DFT results

* CrCu8(100) surface (I4/mmm), 7.6 Å film: DFT (PBEsol) magnetization M 0.41 μB per atom
* IrCo4Pt(10-10) surface (P-3m1), 9.0 Å film: DFT (r2SCAN) magnetization M 1.44 μB per atom
* TiNiAl2 (P4/mmm), (110) surface, 4.0 Å film: DFT-LDA magnetization M 0.17 μB per atom
* MnRuCoSi (F-43m): DFT (PBEsol) magnetization M 1.00 μB per atom; vs measured: MnRuCoSi (alloy, Fm-3m): saturation moment per atom 0.98 μB (3 K, vibrating sample magnetometry)
* Nb2MnSi2 (P4/mbm), (100) surface, 12.6 Å film: BEEF-vdW (remark: not the ground state) magnetization M 0.56 μB per atom
* NaBa2RuO6, slab cut parallel to the (110) plane, about 12 Å thick, with C for the outermost O: DFT (PBEsol) magnetization M 0.20 μB per atom
* Ir2CoPt (P4mm), (110) surface, 5.7 Å film: vdW-DF2 (remark: doubtful) magnetization M 0.29 μB per atom
* FePt2, slab cut parallel to the (10-10) plane, about 13 Å thick, with Cr for the outermost Fe: DFT (PBEsol) magnetization M 1.19 μB per atom